DFT results

Compound & Space group & System & experimental value & Theory & Remark & Result \\
\hline
CaVO₂ & I4₁/amd & - & - & r²SCAN & - & density 4.38 g/cm³; energy above competing phases 83 meV/atom; cohesive energy 5.78 eV/atom \\
FeB-type zirconium monosilicide & - & - & - & r²SCAN & - & highest vibration at Γ, without the longitudinal shift 396 cm⁻¹ \\
AuGaSe2 & I-42d & - & - & rev-vdW-DF2 & - & density 7.04 g/cm³; energy above competing phases 91 meV/atom \\
Ca₃ZnO & Pm-3m & - & - & r2SCAN+rVV10 & - & shear modulus 33 GPa; Young's modulus 81 GPa \\
Sr₄RhPd & C2/c & - & - & r2SCAN, from the Fermi surface & - & mean plasma frequency 2.32 eV \\
(013) MoPt₂ surface & Immm & - & - & r2SCAN+rVV10 & - & surface energy 2.83 J/m² \\
In₅As₃S₃ & Cm & - & - & HSE06 & - & calculated least direct gap 1.50 eV \\
ZnIn2SnO6 & R3 & - & - & r2SCAN+rVV10 & - & density 7.08 g/cm³; energy above competing phases 33 meV/atom; cohesive energy 4.56 eV/atom \\
BaCu₂Te₂ & Pnma & temperature: 300 & thermal conductivity 2.3 W/(m K) (300 K, as-prepared, degenerate semiconductor, probably Cu-deficient), thermal conductivity 0.9 W/(m K) (α-BaCu2S2 type, 298 K, without added Cu) & Boltzmann equation in PET-MAD, on a structure that the potential relaxed and DFT didn't & - & share of the lattice thermal conductivity that is tunnelling between modes at 300 K by the Boltzmann equation in a learned potential 26.86 %; share of the heat-carrying phonons' scattering that is by four-phonon collisions at 300 K by the Boltzmann equation in a learned potential 16.9 %; free path beyond which half of the heat is carried at 300 K by the Boltzmann equation in a learned potential 9.0 nm; lattice thermal conductivity along a at 300 K by the Boltzmann equation in a learned potential 0.64 W/(m K); lattice thermal conductivity along b at 300 K by the Boltzmann equation in a learned potential 0.80 W/(m K); lattice thermal conductivity along c at 300 K by the Boltzmann equation in a learned potential 0.52 W/(m K) \\
CaW₂O₆ & Pnma & - & - & HSE06 & - & net magnetic moment 0.11 μB per atom \\
(10-12) SnV₂O₆ surface & P-31m & - & - & r²SCAN & - & work function 5.70 eV \\
Tm2CdGe2 & P4/mbm & (211) surface & - & r²SCAN & - & work function 3.81 eV \\
Mg2Sn2As3P & C2 & temperature: 300 & - & Boltzmann equation in r2SCAN & - & mean lattice thermal conductivity at 300 K by the Boltzmann equation in r2SCAN 12.76 W/(m K); lattice thermal conductivity in its worst direction at 300 K by the Boltzmann equation in r2SCAN 11.81 W/(m K); ratio of the best direction's lattice thermal conductivity to the worst's at 300 K by the Boltzmann equation in r2SCAN 1.19; mean width of the phonons, as a share of their frequency, at 300 K by the Boltzmann equation in r2SCAN 0.84 %; share of the lattice thermal conductivity that is tunnelling between modes at 300 K by the Boltzmann equation in r2SCAN 0.50 % \\
SmIO₅ & C2/c & - & - & r2SCAN+rVV10 & 4f moments left out & net magnetic moment 0.00 μB per atom \\
(0001) KZnSb surface & P6₃/mmc & - & - & r²SCAN & - & surface energy 0.40 J/m² \\
Na2SO4 & Pnma & - & - & DD-r2SCANH & - & excess of the least direct gap over the band gap by DD-r2SCANH 0.04 eV \\
Ag₂InGaTe₄ & I-4 & - & AgGa0.5In0.5Te2 (alloy, I-42d): band gap 1.16 eV (film, 295 K, optical absorption edge) & HSE06 & - & calculated band gap 1.12 eV \\
double perovskite Ba2MnWO6 & Fm-3m & - & - & HSE06 & without scattering by spins & lattice thermal conductivity along a at 300 K by the Boltzmann equation in HSE06 3.77 W/(m K); lattice thermal conductivity along b at 300 K by the Boltzmann equation in HSE06 3.77 W/(m K); lattice thermal conductivity along c at 300 K by the Boltzmann equation in HSE06 3.77 W/(m K); mean lattice thermal conductivity with one isotope of each element at 300 K by the Boltzmann equation in HSE06 3.78 W/(m K); lattice thermal conductivity in its best direction at 300 K by the Boltzmann equation in HSE06 3.77 W/(m K) \\
MgPd₄Pt & Cmmm & - & - & G₀W₀@r2SCAN & - & lifetime of electrons at 2 eV by G0W0 7.23 fs; inelastic mean free path of electrons at 2 eV by G0W0 7.4 nm; inelastic mean free path of electrons at 5 eV by G0W0 2.3 nm; lifetime of holes at 2 eV by G0W0 2.1 fs; inelastic mean free path of holes at 2 eV by G0W0 0.5 nm \\
Tm₄ZrN₅ & C2/m & - & - & r²SCAN & 4f moments left out & net magnetic moment 0.00 μB per atom \\
In₆Se₇ & P2₁/m & - & - & r2SCAN+rVV10 & without scattering by electrons & lattice thermal conductivity along a at 300 K by the Boltzmann equation in r2SCAN 0.48 W/(m K); lattice thermal conductivity along b at 300 K by the Boltzmann equation in r2SCAN 0.83 W/(m K); lattice thermal conductivity along c at 300 K by the Boltzmann equation in r2SCAN 0.39 W/(m K); mean lattice thermal conductivity with one isotope of each element at 300 K by the Boltzmann equation in r2SCAN 0.57 W/(m K); lattice thermal conductivity in its best direction at 300 K by the Boltzmann equation in r2SCAN 0.83 W/(m K) \\
spiroffite-type Co₂Te₃O₈ & - & - & - & r2SCAN+U+rVV10 & - & shear modulus 32 GPa; Young's modulus 81 GPa \\
YVO₃ & Pnma & - & - & harmonic phonons in HSE06 (with PBEsol+U's Born charges) & - & mean phonon frequency by HSE06 361 cm⁻¹; zero-point energy by HSE06 67.2 meV per atom; lowest phonon among the waves that double the cell (negative if imaginary) by HSE06 79 cm⁻¹; top of the phonon spectrum by HSE06 697 cm⁻¹; root-mean-square displacement of V along one axis at 0 K by HSE06 0.0358 Å; mean force constant of V by HSE06 340 N/m \\
(001) Cu₂BeGeSe₄ surface & I-42m & - & - & r²SCAN & - & surface energy 0.48 J/m² \\